First-principles data

| Compound | Symmetry | System | measured | Functional | Remark | Result |
|---|---|---|---|---|---|---|
| B4TaZr | P6/mmm | (1+1) SL | - | DFT (LDA) | - | DOS within ~0.4 eV of EF 0.219 states/eV per atom |
| B2C2La | I4/mcm | - | B2C2La (P4/mbm): volume = 11.55 Å³/atom (diffraction) | PET-MAD-S 1.6 (machine-learned potential) | - | mean atomic volume 11.6 A^3/atom |
| As2Se4Sr | P1 | - | - | hybrid DFT (HSE06) | - | computed energy band gap 1.60 eV |
| ordered Sc0.625Ga0.375N | R-3m | - | - | DFT-PBEsol | - | formation enthalpy -1.33 eV/atom |
| N2PRb | Fd-3m | - | - | rVV10 | - | computed Eg^dir 2.510 eV |
| Cu8Ru | I4/mmm | at a pressure of 6 GPa | - | DFT (r2SCAN) | without LO-TO splitting | highest-frequency Γ mode without LO–TO splitting 253 cm⁻¹ |
| BiLaO4 | I4_1/a | at the lattice parameters of LaSbO4 | - | hybrid DFT (HSE06) | - | computed Eg^dir 2.898 eV |
| ordered NiAl0.75In1.25 | P-43m | - | - | DFT-PBEsol | - | maximum zone-centre vibrational frequency of the computational cell 250.4 cm⁻¹; ΔE_mix vs. Fm-3m NiIn2 and Fm-3m NiAl2 52.93 meV atom⁻¹ |
| NiAs-type magnesium selenide | - | biaxially strained by +0.75% in the (0001) plane | - | DFT (r2SCAN) | without LO-TO splitting | highest-frequency Γ mode without LO–TO splitting 373 cm⁻¹ |
| ordered Al0.8Ga0.2Sb0.8As0.2 | Imm2 | - | - | DFT (r2SCAN) | - | mean atomic volume 27.9 A^3/atom |
| ordered Ta1.5Nb0.5Cr | P4/mmm | - | - | hybrid DFT (HSE06) | - | mean atomic volume 15.8 A^3/atom |
| Fe3ScTaTi | I4/mmm | - | - | DFT (LDA) | - | DOS within ~0.4 eV of EF 0.645 states/eV per atom |